First-principles data

intermetallic Cu2Al3 (space group No. 164), -1% (0001) biaxial strain; GGA-PBEsol; electronic density of states near the Fermi level (within about 0.2 eV) 0.238 states/eV per atom; free-carrier plasma energy averaged over all directions 6.257 eV; intraband plasma frequency ωp (E ∥ ab) 6.457 eV; intraband plasma frequency ωp (E ∥ c) 5.836 eV; product of resistivity and electron mean free path, averaged over directions 13.06 10⁻¹⁶ Ω m²; product of resistivity and electron mean free path in the ab plane 12.39 10⁻¹⁶ Ω m²
MoPt2-type VPt2; r2SCAN+rVV10; electronic density of states near the Fermi level (within about 0.2 eV) 0.633 states/eV per atom; average band velocity magnitude at EF 5.016 10⁵ m/s
B2 TiOs (space group Pm-3m); PBEsol+SOC; electronic density of states near the Fermi level (within about 0.2 eV) 0.212 states/eV per atom
WGeTi (space group No. 107); PBE+rVV10L; electronic density of states near the Fermi level (within about 0.2 eV) 0.464 states/eV per atom; average band velocity magnitude at EF 3.331 10⁵ m/s; free-carrier plasma energy averaged over all directions 3.190 eV; intraband plasma frequency ωp (E ∥ ab) 2.918 eV; intraband plasma frequency ωp (E ∥ c) 3.672 eV; product of resistivity and electron mean free path, averaged over directions 18.88 10⁻¹⁶ Ω m²
B2 CoAl; GGA-PBEsol; electronic density of states near the Fermi level (within about 0.2 eV) 0.402 states/eV per atom; free-carrier plasma energy averaged over all directions 4.037 eV; product of resistivity and electron mean free path, averaged over directions 16.84 10⁻¹⁶ Ω m²
Zr2Si (zirconium silicide) (space group No. 140); LDA+SOC; electronic density of states near the Fermi level (within about 0.2 eV) 0.515 states/eV per atom
intermetallic AuAg2In (space group No. 164); PBEsol+SOC; electronic density of states near the Fermi level (within about 0.2 eV) 0.296 states/eV per atom; average band velocity magnitude at EF 10.06 10⁵ m/s
rock salt ZrC (space group No. 225), at p = 1.5 GPa; GGA-PBEsol; electronic density of states near the Fermi level (within about 0.2 eV) 0.153 states/eV per atom; average band velocity magnitude at EF 5.636 10⁵ m/s; Voigt–Reuss–Hill shear modulus 174.0 GPa; Young's modulus E in the Hill approximation 421.4 GPa; second-order elastic constant C11 512.8 GPa; second-order elastic constant C12 107.7 GPa [observed: ZrC (Fm-3m) at ambient pressure: shear modulus 173 GPa (298 K), Young's modulus 402 GPa (nanoindentation); ZrC (rock salt (B1), Fm-3m) at ambient pressure: C12 100 GPa; ZrC (rock salt, Fm-3m) at ambient pressure: C11 472 GPa (single crystal)]
TaC (tantalum carbide) (space group No. 187), with the lattice vectors of TaN; LDA; electronic density of states near the Fermi level (within about 0.2 eV) 0.685 states/eV per atom; average band velocity magnitude at EF 4.311 10⁵ m/s
HfWC (hafnium tungsten carbide) (space group No. 156); r²SCAN; electronic density of states near the Fermi level (within about 0.2 eV) 0.241 states/eV per atom; average band velocity magnitude at EF 2.392 10⁵ m/s; Voigt–Reuss–Hill shear modulus 129.4 GPa; Young's modulus E in the Hill approximation 331.0 GPa; second-order elastic constant C11 438.2 GPa; second-order elastic constant C12 163.7 GPa
Mo3TiN4 (molybdenum titanium nitride) (space group No. 221), with the lattice vectors of Hf3TiN4; GGA-PBEsol (remark: doubtful); electronic density of states near the Fermi level (within about 0.2 eV) 0.863 states/eV per atom
NaAlSi (sodium aluminum silicide) (space group No. 129); r²SCAN; electronic density of states near the Fermi level (within about 0.2 eV) 0.097 states/eV per atom; free-carrier plasma energy averaged over all directions 1.608 eV; intraband plasma frequency ωp (E ∥ ab) 1.955 eV; intraband plasma frequency ωp (E ∥ c) 0.338 eV; product of resistivity and electron mean free path, averaged over directions 82.49 10⁻¹⁶ Ω m²; product of resistivity and electron mean free path in the ab plane 57.19 10⁻¹⁶ Ω m²
ScAuGe (scandium gold germanide) (space group No. 186), -4.5% (0001) biaxial strain; AM05 (remark: doubtful); electronic density of states near the Fermi level (within about 0.2 eV) 0.218 states/eV per atom
intermetallic LuLi (space group No. 221); GGA-PBEsol; electronic density of states near the Fermi level (within about 0.2 eV) 1.018 states/eV per atom; average band velocity magnitude at EF 3.187 10⁵ m/s; Voigt–Reuss–Hill shear modulus 22.74 GPa; Young's modulus E in the Hill approximation 56.08 GPa; second-order elastic constant C11 52.90 GPa; second-order elastic constant C12 26.09 GPa
Cu3Au-type PtCu3, +1.2% strain applied along the [001] axis; LDA; electronic density of states near the Fermi level (within about 0.2 eV) 0.457 states/eV per atom; average band velocity magnitude at EF 5.072 10⁵ m/s; strain energy Es 0.740 meV per atom
TeSe3 (space group R-3c); r²SCAN; electronic density of states near the Fermi level (within about 0.2 eV) 0.483 states/eV per atom
B2 WMo; AM05; electronic density of states near the Fermi level (within about 0.2 eV) 0.512 states/eV per atom; average band velocity magnitude at EF 6.424 10⁵ m/s
YB2 (yttrium boride) (space group No. 191), with the lattice vectors of ScB2; revPBE; electronic density of states near the Fermi level (within about 0.2 eV) 0.394 states/eV per atom; average band velocity magnitude at EF 5.393 10⁵ m/s
NiAs-type SnCu (space group No. 194), (0001) in-plane biaxial strain of +2.4%, no out-of-plane cell relaxation; GGA-PBE; electronic density of states near the Fermi level (within about 0.2 eV) 0.354 states/eV per atom; average band velocity magnitude at EF 10.79 10⁵ m/s; strain energy Es 12.06 meV per atom; average in-plane stress (tensile positive) 3.756 GPa
intermetallic CuPt (space group No. 187); r²SCAN (remark: doubtful); electronic density of states near the Fermi level (within about 0.2 eV) 0.396 states/eV per atom
intermetallic ZrIr2Zn (space group No. 225); r2SCAN+rVV10; electronic density of states near the Fermi level (within about 0.2 eV) 0.097 states/eV per atom
NbO (space group Pm-3m), at 1.5 GPa; LDA; electronic density of states near the Fermi level (within about 0.2 eV) 0.362 states/eV per atom
NbC (niobium carbide) (space group No. 187); PBE+rVV10L; electronic density of states near the Fermi level (within about 0.2 eV) 0.827 states/eV per atom; average band velocity magnitude at EF 3.633 10⁵ m/s; free-carrier plasma energy averaged over all directions 5.383 eV; intraband plasma frequency ωp (E ∥ ab) 5.544 eV; intraband plasma frequency ωp (E ∥ c) 5.045 eV; product of resistivity and electron mean free path, averaged over directions 7.086 10⁻¹⁶ Ω m²
kotulskite (PdTe) (space group No. 194), at p = 2 GPa; GGA-PBE; electronic density of states near the Fermi level (within about 0.2 eV) 0.486 states/eV per atom; average band velocity magnitude at EF 5.878 10⁵ m/s
RbN2 (rubidium nitride) (space group No. 139), with the lattice vectors of RbO2; GGA-PBEsol; electronic density of states near the Fermi level (within about 0.2 eV) 0.569 states/eV per atom; average band velocity magnitude at EF 3.784 10⁵ m/s; second-order elastic constant C11 43.95 GPa; second-order elastic constant C12 57.38 GPa; second-order elastic constant C13 2.97 GPa; second-order elastic constant C33 116.4 GPa
Ag2ZnGe (silver zinc germanide) (space group No. 216); PBEsol+D3(BJ); electronic density of states near the Fermi level (within about 0.2 eV) 0.392 states/eV per atom; average band velocity magnitude at EF 8.219 10⁵ m/s
hcp Sn (space group No. 194); GGA-PBEsol; electronic density of states near the Fermi level (within about 0.2 eV) 0.514 states/eV per atom; average band velocity magnitude at EF 12.48 10⁵ m/s; E − E(diamond structure) -5.20 meV per atom
AlB2-type MgB2 (space group P6/mmm); r²SCAN; electronic density of states near the Fermi level (within about 0.2 eV) 0.218 states/eV per atom; average band velocity magnitude at EF 8.775 10⁵ m/s; free-carrier plasma energy averaged over all directions 7.097 eV; intraband plasma frequency ωp (E ∥ ab) 7.271 eV; intraband plasma frequency ωp (E ∥ c) 6.736 eV; product of resistivity and electron mean free path, averaged over directions 9.296 10⁻¹⁶ Ω m² [observed: plasma energy 6.3 eV (in the basal plane, 295 K, ellipsometry and reflectivity), plasma energy 6.3 eV (roughly, along c, from the spectral weight below 1.7 eV, at room temperature, by ellipsometry and reflectivity, on a single crystal)]
TaNbN2 (tantalum niobium nitride) (space group No. 25); LDA; electronic density of states near the Fermi level (within about 0.2 eV) 0.069 states/eV per atom
AgCuTi2 (space group P3m1), on the lattice of AgCuAl2; r²SCAN; electronic density of states near the Fermi level (within about 0.2 eV) 0.733 states/eV per atom; average band velocity magnitude at EF 2.054 10⁵ m/s; free-carrier plasma energy averaged over all directions 2.035 eV; intraband plasma frequency ωp (E ∥ ab) 2.106 eV; intraband plasma frequency ωp (E ∥ c) 1.887 eV; product of resistivity and electron mean free path, averaged over directions 27.47 10⁻¹⁶ Ω m²
intermetallic LaZn (space group No. 221); r²SCAN; electronic density of states near the Fermi level (within about 0.2 eV) 1.011 states/eV per atom; average band velocity magnitude at EF 4.050 10⁵ m/s; free-carrier plasma energy averaged over all directions 4.761 eV; product of resistivity and electron mean free path, averaged over directions 12.07 10⁻¹⁶ Ω m²
fluorite-type LaH2; r²SCAN; electronic density of states near the Fermi level (within about 0.2 eV) 0.304 states/eV per atom; average band velocity magnitude at EF 5.336 10⁵ m/s; free-carrier plasma energy averaged over all directions 3.962 eV; product of resistivity and electron mean free path, averaged over directions 17.43 10⁻¹⁶ Ω m² [observed: LaH2 (Fm-3m): plasma energy 3.88 eV (film, ellipsometry)]